Calculated properties

hcp aluminium(10-10) surface, 4.9 Å slab by GGA-PBEsol => surface formation energy 0.9 J m-2; vs experimental value: Al (Fm-3m): mean surface energy 1.08 J/m² (at the melting point)
NaAgTa2S6 (C2/m), W substituting for Ta, 1 in 6 by GGA-PBE => length of lattice vector a 14.64 Å, b-axis length 3.375 Å, lattice parameter c 7.825 Å, average distance from the impurity site to the 8 nearest atoms 2.542 Å, volume change per atom -0.846 %
tetragonal silver gallium disulfide(110) surface, 4.1 Å slab by PW91 => calculated min. direct gap 2.602 eV; vs experimental value: bulk AgGaS2 (I-42d): band gap 2.73 eV (direct)
cubic YSn3 (Pm-3m, No. 221) by CHGNet 0.3.0 (machine-learned potential) => cell volume per atom 26 Å^3/atom
alpha-lithium iodate, neutral Va_I, calculated in a cell of 30 atoms by GGA-PBEsol => total spin moment per cell 1 μB, maximum local spin moment 0.268 μB
HP3-silicon(IV) sulfide by PW91 => cell volume per atom 23 Å^3/atom; vs experimental value: volume 21.34 Å³/atom (diffraction)
HfSiC2 (R3m), N substituting for C (next to 1 Hf and 3 Si), 1 in 14 by DFT-LDA => substitution energy E_sub -1.9 eV
IrCoSi2 (P21), (001) surface, 9.2 Å film by GGA-PBE => mean nearest-neighbour distance 2.359 Å, film thickness (nucleus to nucleus) 7.566 Å, shortest nearest-neighbor distance 2.301 Å
monoclinic titanium orthosilicate (C2, No. 5), P_O (site 4 of 5), 1 out of 24 by GGA-PBE => total spin moment per cell 1.002 μB, maximum local spin moment 0.373 μB
monoclinic ordered Hg0.125Zn0.875S (Pm, No. 6) by SevenNet-l3i5 (machine-learned potential) => G_VRH 26.14 GPa, E_Hill 69.13 GPa
WMo2 (Cmmm) by DFT-LDA => density of states within about 0.2 eV of the Fermi energy 0.540 states/eV per atom
tetragonal ordered Sc0.5In0.5N(001) surface (I4_1/amd, No. 141), 9.1 Å slab by GGA-PBEsol => mean nearest-neighbour distance 2.209 Å, film thickness (nucleus to nucleus) 6.892 Å, shortest nearest-neighbor distance 2.113 Å